First-principles data

| Compound | Space group | Case | Functional | Result | measured |
|---|---|---|---|---|---|
| tetragonal pentatantalum trisilicide | - | - | PET-MAD-S 1.6 (machine-learned potential) | volume 15.7 Å³/atom | volume = 15.76 Å³/atom (diffraction) |
| BaC8 | Fddd | - | RPBE | DOS within ~0.4 eV of EF 0.192 states/eV per atom | - |
| Al3B3N5P | P3m1 | - | DFT-HSE06 | computed energy band gap 0.64 eV | - |
| AlB2-type WB2 | P6/mmm | - | BLYP | volume 9.2 Å³/atom | volume = 8.03 Å³/atom (diffraction) |
| Pb3SnSe4 | P4/mmm, tetragonal | +1.6% uniaxial strain along [110] | PET-OMat-S (machine-learned potential) | volume 29.9 Å³/atom | - |
| BaSrHf2O6 | P4/mmm, tetragonal | -1% uniaxial strain along [110] | PET-OMAD-S+D3(BJ) (machine-learned potential) | energy difference ΔE with respect to the unstrained lattice 1.041 meV per atom; uniaxial stress (tension positive) -2.437 GPa | - |
| CoCuBC | Amm2 | - | DFT-PBEsol | volume 8.0 Å³/atom | - |
| HfZrGe2O8 | P2 | - | DFT-PBE | density 5.958 g cm⁻³; ⟨dNN⟩ 1.939 Å; unit cell dimension a 5.483 Å; lattice constant b 5.507 Å; unit cell dimension c 5.693 Å; interaxial angle β in the conventional cell 118.3 degrees | - |
| CrGa4 | Im-3m | - | DFT-r2SCAN | DOS within ~0.4 eV of EF 0.120 states/eV per atom | - |
| SnSi3 | P3m1, trigonal | - | DFT-HSE06 | computed energy band gap 0.53 eV | - |
| Sr2HfPbO6 | P4/mmm, tetragonal | - | DFT-PBE | VRH shear modulus G 75.52 GPa; isotropic Young's modulus in the Voigt–Reuss–Hill (VRH) scheme 191.1 GPa; second-order elastic constant C11 274.6 GPa; second-order elastic constant C12 67.23 GPa; second-order elastic constant C13 67.99 GPa; second-order elastic constant C33 265.9 GPa | - |
| CdHgSTe | P3m1, trigonal | +0.8% biaxial strain in the (0001) plane | Stillinger-Weber (force field) | volume 29.4 Å³/atom | - |